Formula & Symmetry & Case & experiment & Theory & Remark & Result \\
\hline
In$_5$PAs$_4$ & #160 & - & - & HISS & - & calculated band gap 0.83 eV \\
TiReSSe$_3$ & #156 & - & - & r2SCAN+rVV10+SOC & - & magnetic moment 0.16 μB/atom \\
KNaAl$_2$Si$_2$ & #99 & - & - & rSCAN & doubtful: it includes the strain energy of another functional's geometry & formation energy -0.14 eV/atom \\
Sc$_6$CoO$_{12}$ & #148 & - & - & PBEsol & - & volume 10.7 Å³/atom \\
SbS & P-3m1 & - & - & HSE06+D3(BJ) & - & volume 23.9 Å³/atom \\
AgBiOTe & #129 & - & - & optB88-vdW & doubtful: the gap is so narrow that the bands may be crossed or inverted & calculated band gap 0.03 eV \\
LaCoGe$_3$ & #107 & - & - & r2SCAN & without LO-TO splitting & highest zone-center phonon 273 cm-1 \\
Cd$_3$Zn$_2$SeTe$_4$ & #160 & - & - & PET-OMat-S (machine-learned potential) & - & lowest optical phonon at the zone centre (negative if imaginary) 22.66 cm⁻¹; mean lattice thermal conductivity at 300 K 4.324 W/(m K); lattice thermal conductivity across the c axis at 300 K 4.511 W/(m K); mean lattice thermal conductivity at 300 K with a single isotope of each element 4.408 W/(m K) \\
Ba$_3$La & #187 & fixed Ba$_3$Sr cell & - & r2SCAN & doubtful & resistivity from phonons at 300 K (in the basal plane) 224.1 μΩ cm; resistivity from phonons at 300 K (along c) 271.7 μΩ cm; electron-phonon coupling constant λ 0.843; electrons' mean free path at 300 K 1.846 nm \\
CsRbH$_2$I$_4$ & #97 & - & - & r2SCAN0+SOC & - & calculated band gap 5.31 eV \\
CuAlO$_2$ & #33 & - & - & r2SCAN & - & calculated smallest direct gap 0.818 eV \\
WTa2Mo3 & Cmm2 & - & - & WC & - & formation energy -0.05 eV/atom \\
Rh$_3$Ni$_2$ & #12 & - & - & PET-OMat-S (machine-learned potential) & - & formation energy 0.03 eV/atom \\
PtNO$_2$F$_6$ & #65 & pressure: 4.5 GPa & - & rVV10 & without LO-TO splitting & highest zone-center phonon 2321 cm-1 \\
HfFe5 & F-43m & at 7.5 GPa & - & PBEsol+DMFT & - & largest lasting moment of a d shell in the paramagnet 2.411 μB; largest instantaneous moment of a d shell 2.699 μB \\
Cd$_2$Zn$_3$Se$_3$Te$_2$ & #160 & - & - & Stillinger-Weber (force field) & - & bulk modulus 60 GPa \\
MgPtPd2 & P4/mmm & -2% biaxial strain in the (001) plane & - & PET-OMat-S (machine-learned potential) & - & volume 15.4 Å³/atom \\
Sc$_6$CuAuIn$_4$ & #139 & - & - & HSE06 & - & formation energy -0.54 eV/atom \\
Ca$_2$SrO$_3$ & #164 & - & - & rSCAN & - & calculated smallest direct gap 4.266 eV \\
Ba$_2$ZnO$_3$ & #62 & - & Ba2ZnO3 (C2/c): volume = 17.36 Å³/atom (diffraction) & rigid-ion Morse (force field) & - & volume 17.0 Å³/atom \\
Hg$_3$Zn$_2$S$_5$ & #44 & - & - & r2SCAN & - & electron effective mass 0.09 m_e \\
In6P4SbAs & Cm & - & - & r2SCAN & - & highest zone-centre vibration of the computed cell 321.4 cm⁻¹; energy of mixing from In3P2As and In3P2Sb in the Cm structure 2.830 meV/atom \\
AlN & Fm-3m & +1% biaxial strain in the (001) plane, other dimensions held & AlN (F-43m): smallest direct gap = 5.93 eV (film, spectroscopic ellipsometry) & vdW-DF3-opt1 & - & calculated smallest direct gap 5.282 eV \\
MnCu$_5$ & #65 & - & - & HSEsol & - & volume 12.2 Å³/atom \\